compound	symmetry	functional	bulk modulus K [GPa]	experimental value
Sr2Ca3Si2N6	C2/m	r²SCAN	95	-
Mg₃BiN	P6₃/mmc, no. 194	r²SCAN	75	-
ordered Ba₀.₂Sr₀.₈O	R3̄m, no. 166	r2SCAN+rVV10	93	-
tin	P4₃2₁2, no. 96	r2SCAN+rVV10	41	Sn (I41/amd): bulk modulus 52 GPa (commercial purity)
Sr₃MoO₆	P1, no. 1	r²SCAN	101	-
Os₄ZnAl₆Si	P2, no. 3	r²SCAN	211	-
SrCaF4	P4/mmm	r²SCAN	81	-
Mn2FeN3	I4/mmm	r²SCAN	204	-
PtCuBe₄	F4̄3m, no. 216	r²SCAN	178	-
Co₂Sn₅	C2/c, no. 15	r²SCAN	94	-
CuZn₄S₄Br	P2₁3, no. 198	r²SCAN	67	-
LaBiO	P4/nmm, no. 129	r2SCAN+rVV10	68	-
V4Al2CN	P-3m1	r²SCAN	190	-
Cs₂Ba₂SrO₄	P3m1, no. 156	r2SCAN+rVV10	35	-
Sc5Ta3N10	C2/m	r²SCAN	198	-
Ra₂InSb₂F	P4̄m2, no. 115	r2SCAN+rVV10	42	-
Ta₃Au	P4/nmm, no. 129	r²SCAN	206	-
KHf₁₂B₁₆Bi₇	P3m1, no. 156	r2SCAN+rVV10	62	-
TlLa2O2	I4/mmm	r²SCAN	56	-
YBiOS₂	P4/nmm, no. 129	r²SCAN	66	-
Cu4NiIn3Te8	P-4	r²SCAN	51	-
TaWMoAl	Pmmm	r²SCAN	229	-
Ag2HfI2Cl4	P-1	r2SCAN+rVV10	19	-
ZrCu₂Si₂	I4/mmm, no. 139	r²SCAN	155	-
silicon nitride	C2/m, no. 12	r²SCAN	183	Si3N4 (P63/m): bulk modulus 270 GPa (equation of state)
LiSbO3	C2/m	r²SCAN	90	-
AgMg3PdVO4(PO4)2	C2/c	r2SCAN+rVV10	125	-
modified-fluorite ruthenium dioxide	-	r²SCAN	267	bulk modulus 399 GPa (cubic Pa-3)
Ba₄PdPt₃Si₄	R3, no. 146	r²SCAN	77	-
La₃TaN₄	C2/m, no. 12	r²SCAN	148	-
ordered Hg₀.₇₅Cd₀.₂₅Te	P4̄3m, no. 215	r2SCAN+rVV10	43	-
Ti₁₀Si₃B₁₇	Cmcm, no. 63	r²SCAN	232	-